Computed values

DFT-PBEsol gives cesium rubidium oxide (Cs5RbO6) (Imm2, orthorhombic) a mean electronic dielectric constant ε_∞ of 3.210 and a mean long-wavelength refractive index of 1.792. DFT-PBE predicts that Co2P (Pnma) (remark: doubtful) has an electronic density of states near the Fermi level (within about 0.4 eV) of 0.922 states/eV per atom. DFT (LDA) predicts that gallium scandium aluminum oxide (GaSc2AlO6) (R3, rhombohedral) has an effective mass of electrons of 0.61 m₀. DFT-PBE predicts that a neutral Sb vacancy (site 4 of 6) in Ga5AlSb6 (P3m1) (36-atom cell, from the pure elements) (remark: doubtful) has a formation energy E_f of 2.57 eV. WC predicts that yttrium scandium aluminum nitride (YScAl2N4) (Pmm2, orthorhombic) has a harmonic mean of the directional hole effective masses of 0.439 m₀. DFT (LDA) gives magnesium metaphosphate (C2/m, monoclinic) a ΔE_f of -2.56 eV/atom. optB88-vdW predicts that a two-dimensional (2D) nanosheet of WSTe (R3m, rhombohedral) (layer count 2) has a cleaving energy of 0.59 J/m². DFT-PBEsol predicts that a (10-10)-oriented surface of Ru-Al compound RuAl2 (P-3m1, trigonal) (film thickness 4.9 Å) has a mean nearest-neighbor separation of 2.453 Å, a slab thickness between the outermost nuclei of 3.681 Å and a smallest interatomic separation of 2.436 Å. PET-MAD-S 1.6+D3(BJ) (machine-learned potential) gives tiemannite (mercury selenide) a V/N of 29.3 Å³/atom. In the lab, HgSe (F-43m) shows a volume of 28.15 Å³/atom (diffraction). PET-MAD-S 1.6 (machine-learned potential) predicts that a (111)-oriented surface of α-calcium fluoride (film thickness 15.7 Å) has a surface energy of 0.50 J/m². Measurements on the (111) surface of CaF2 (Fm-3m) find a surface energy of 0.45 J/m² (single crystal, (111) face, low temperature, cleavage). HSE06+D3(BJ)-ATM gives a two-dimensional (2D) nanosheet of tungsten molybdenum selenide (WMoSe4) (Pmmn, orthorhombic) (layer count 2) a CBM depth below vacuum of 3.71 eV. SevenNet-l3i5+D3(BJ) (machine-learned potential) predicts that Hf2Sn6PS15 (C2/m) (middle pair) has a pair interaction energy (negative = attractive) of 0.016 eV. DFT-PBE gives a neutral Ge vacancy in Ti2SiGe (Pmmm) (32-atom cell) an average nearest-neighbor outward relaxation at the defect site of -0.042 Å and a largest atomic shift in the host crystal of 0.093 Å. DFT-PBE gives a (100)-oriented surface of TiSi2-type titanium digermanide (film thickness 6.3 Å) an electronic density of states near the Fermi level (within about 0.2 eV) of 0.862 states/eV per atom. DFT-HSE06 gives a (110)-oriented surface of chalcopyrite copper gallium diselenide (film thickness 7.8 Å) a calculated minimum direct band gap of 2.200 eV. Experiment gives bulk CuGaSe2 (chalcopyrite, I-42d) a band gap of 1.68 eV. revPBE gives the (001) surface of tetragonal WSi2 (I4/mmm) (7.8 Å film) a work function Φ of 4.37 eV. As measured, WSi2 (I4/mmm) has a work function of 4.7 eV (300 K). DFT-HSE06 gives a neutral V(Si) center (next to 1 Nb and 3 Te) in ScSi2NbTe8 (Cm, monoclinic) (supercell of 36 atoms) (remark: doubtful) a M_tot per cell of 0.500 μB and a largest local spin magnetic moment μ_spin of 0.325 μB. DFT-PBE gives Sn4SeS3 (Pm, monoclinic) an effective mass of electrons of 0.20 m₀. DFT-PBE gives the (010) surface of TaTiO4 (Cmmm) (10.2 Å film) a surface energy of 0.45 J/m². DFT-PBEsol predicts that a (010)-oriented surface of sodium silver chloride (Na2Ag3Cl5) (C2/m, monoclinic) (film thickness 3.9 Å) has a surface energy of 0.21 J/m². DFT-r2SCAN predicts that a (11-20)-oriented surface of Si5C (P3m1, trigonal) (film thickness 5.4 Å) has an electronic density of states near the Fermi level (within about 0.2 eV) of 0.248 states/eV per atom. DFT-PBE gives a (0001)-oriented surface of D019 Fe3Ge (film thickness 8.3 Å) a net spin moment of 1.60 Bohr magnetons per atom. DFT-PBEsol predicts that the (010) surface of Zn5SSe3Te (Imm2) (4.0 Å film) has a mean nearest-neighbor separation of 2.354 Å, a slab thickness between the outermost nuclei of 3.420 Å and a smallest interatomic separation of 2.229 Å. DFT-r2SCAN gives Mg4SnSi3N8 (P3m1, trigonal) an effective mass of electrons of 0.26 m₀. r2SCAN+D3(BJ) predicts that TiS3 (P21/m) has a unit-cell parameter a of 4.977 Å, a unit-cell parameter b of 3.399 Å, a cell parameter along the c axis of 8.780 Å, a mass density of 3.247 g/cm^3, a mean nearest-neighbor separation of 2.242 Å and a cell angle beta (conventional cell) of 97.28 °. In experiments on it, a = 4.973, b = 3.405, c = 8.815 Å (powder XRD at room temperature, on the paper's own axes) and the density is 3.25 g/cm³ (x-ray). PBE+D3(BJ) gives a sheet of ε-InSe (P-6m2) (2 layers) an IP of 5.63 eV. PBE0@PBE predicts that a two-dimensional (2D) nanosheet of δ-gallium selenide (layer count 4) has a CBM depth below vacuum of 3.50 eV. In experiments on GaSe (phase not stated), the electron affinity is 3.35 eV. HSEsol gives a (100)-oriented surface of CrCS (Pmn21, orthorhombic) (film thickness 4.3 Å) (remark: doubtful: the run may have ended in a false, metastable or unconverged electronic or spin state) a calculated minimum direct band gap of 1.299 eV. DFT-PBE predicts that a (010)-oriented surface of GeSi2C2Sn (Cm, monoclinic) (film thickness 3.4 Å) has a calculated E_gap of 1.30 eV. WC predicts that a two-dimensional (2D) nanosheet of Ge2SSe (P21/m, monoclinic) (layer count 4) (remark: doubtful) has an effective mass of electrons of 0.45 m₀. rev-vdW-DF2 gives a two-dimensional (2D) nanosheet of Hf2ZrTiN4Br4 (Fmm2, orthorhombic) (layer count 2) an effective mass of electrons of 0.34 m₀. DFT (LDA) gives MgO (P4/mmm) a maximum phonon frequency at Γ (simulation cell) of 672.6 cm^-1.